Simulation summary

Mo₂NbCrC₂ (P3m1, No. 156) was studied in PET-OMat-S (machine-learned potential), where its elastic stiffness constant C44 equals 86.27 GPa, its Poisson's ratio (Voigt–Reuss–Hill average) equals 0.293, its polycrystalline longitudinal sound velocity equals 6.904 km s⁻¹, its vt (polycrystal) equals 3.735 km s⁻¹ and its Debye temperature from elastic wave velocities equals 536.9 K.
Within PBEsol, rutile GeO₂ is found to have a softest optical mode frequency at q = 0 (negative if unstable) of 151.2 cm^-1, an ε∞ (isotropic average) of 4.404 and a polarization-averaged long-wavelength refractive index of 2.099. In experiments on it, the electronic permittivity is 4.4 (along c) and the refractive index is 2.016 (crystalline, 6-coordinated Ge, at 589 nm, mean over crystal directions if anisotropic).
PtPd (P3̄m1, No. 164) (at the lattice parameters of PdNi) was studied in PBEsol, where its density of states within about 0.2 eV of the Fermi energy equals 1.969 states/eV per atom and its average band velocity magnitude at EF equals 2.741 10⁵ m/s.
YPbPI2 (P-6m2) was studied in LDA (remark: doubtful), where its hole eff. mass (directional harmonic avg.) equals 1.246 m_0.
SbI₃Cl₈ (P1̄, No. 2) (ε_[100] = -0.5%, uniaxial) was studied in PBE+D3(BJ) (remark: doubtful), where its low-frequency dielectric constant equals 7.3.
ordered Cd₀.₅Hg₀.₅S₀.₅Te₀.₅ (P3m1, No. 156) was studied in PBEsol, where its softest optical mode frequency at q = 0 (negative if unstable) equals 21.65 cm^-1.
cubic CsI (biaxially strained by -1.2% in the (110) plane) was studied in PBE, where its ρ equals 4.300 g/cm3, its avg. NN distance rNN equals 3.996 Å, its shortest bond length from I to its first coordination sphere equals 3.996 Å, its maximum distance from I to its first-shell neighbors equals 4.053 Å and its (110) out-of-plane strain equals 0.917 %. When unstrained CsI (CsCl type, Pm-3m) is measured, the density is 4.51 g/cm³.
Ni₄Pd₄CoFe₃ (Pmm2, No. 25) (biaxially strained by -0.8% in the (001) plane) was studied in PBEsol, where its density of states within about 0.4 eV of the Fermi energy equals 0.836 states/eV per atom, its spin polarization near the Fermi level equals -58.18 %, its maximum local spin moment equals 3.074 μB, its strain energy equals 1.451 meV/atom and its mean in-plane stress (negative in compression) equals -2.550 GPa.
Within PBEsol, SnTa₃S₆ (P6₃/mcm, No. 193) (biaxially strained by -2.4% in the (112̄0) plane) is found to have a lattice constant a of 5.640 Å, a lattice parameter c of 14.15 Å, a ρ of 7.152 g/cm3, an avg. NN distance rNN of 2.473 Å, a shortest bond length from Ta to its first coordination sphere of 2.437 Å and a maximum distance from Ta to its first-shell neighbors of 2.488 Å.
NiWSi (Amm2, No. 38) was studied in PBEsol, where its density of states within about 0.4 eV of the Fermi energy equals 0.612 states/eV per atom.
Hf3ZrO8 (Pmm2) was studied in MACE-MPA-0 (machine-learned potential), where its volume per atom equals 11.4 Å3/atom.
Au₄Ni (Im3̄m, No. 229) (at the lattice parameters of NiHg₄) was studied in r²SCAN, where its calculated band gap Eg equals 0.00 eV.
Ni2PAs (P-6m2) (+3% biaxial strain in the (0001) plane) was studied in LDA, where its density of states within about 0.2 eV of the Fermi energy equals 0.572 states/eV per atom, its strain energy equals 19.86 meV/atom and its mean in-plane stress (negative in compression) equals 7.931 GPa.
Within PBE, GaCo₃Ta₂ (P6₃/mmc, No. 194) is found to have a ΔEf of -0.28 eV/atom.
Within PBE, Ba2SrTi3O9 (Pmm2) (-1.2% uniaxial strain along [001]) is found to have a calculated direct gap Eg,dir of 2.307 eV.
Within PBE+D3(BJ), ordered W₀.₅Mo₀.₅S₂ (P6̄m2, No. 187) (under biaxial strain of +3% in the (0001) plane, other dimensions fixed) is found to have a strain energy of 26.56 meV/atom and a mean in-plane stress (negative in compression) of 7.910 GPa.
VNbTaN₃ (Amm2, No. 38) was studied in r²SCAN, where its lattice constant a equals 2.814 Å, its lattice parameter b equals 2.897 Å, its lattice parameter c equals 14.92 Å, its ρ equals 10.02 g/cm3 and its avg. NN distance rNN equals 2.159 Å.
Pb₃Si₅C₄ (P3m1, No. 156) (under 8 GPa pressure) was studied in PBEsol, where its calculated band gap Eg equals 0.00 eV.
Cd₂SrSb₂ (P3̄m1, No. 164) (biaxially strained by +1.5% in the (101̄0) plane) was studied in PBE, where its lattice parameter c equals 8.013 Å, its ρ equals 5.760 g/cm3, its avg. NN distance rNN equals 3.014 Å, its shortest bond length from Sb to its first coordination sphere equals 2.914 Å, its maximum distance from Sb to its first-shell neighbors equals 3.439 Å and its (101̄0) out-of-plane strain equals -0.978 %. In experiments on unstrained Cd2SrSb2 (P-3m1), a = 4.709, c = 7.822 Å (diffraction).
1T-HfSe₂ (under 3 GPa pressure) was studied in B3LYP, where its calculated direct gap Eg,dir equals 2.486 eV. In experiments on HfSe2 (1T, P-3m1) at ambient pressure, the smallest direct gap is 2.02 eV (reflectivity).
SnAgCa₂ (Amm2, No. 38) (ε_[001] = -0.8%, uniaxial) was studied in PBEsol, where its lattice constant a equals 4.844 Å, its lattice parameter b equals 3.777 Å, its lattice parameter c equals 11.69 Å, its ρ equals 4.761 g/cm3, its avg. NN distance rNN equals 3.077 Å and its shortest bond length from Sn to its first coordination sphere equals 2.953 Å.
α-AlF₃ was studied in SevenNet-l3i5 (machine-learned potential), where its volume per atom equals 11.5 Å3/atom. In experiments on it, the volume is 10.90 Å³/atom (diffraction).
ordered Sn₀.₅Si₀.₅O₂ (P3̄m1, No. 164) was studied in PBE, where its ρ equals 2.613 g/cm3, its avg. NN distance rNN equals 1.741 Å, its lattice constant a equals 5.579 Å, its lattice parameter c equals 9.939 Å and its mean bond length between the Sn site and its 4 nearest neighbours equals 1.889 Å.
PbLi₂NAs (P4/mmm, No. 123) (biaxially strained by +0.5% in the (001) plane) was studied in optB88-vdW, where its softest optical mode frequency at q = 0 (negative if unstable) equals -47.37 cm^-1.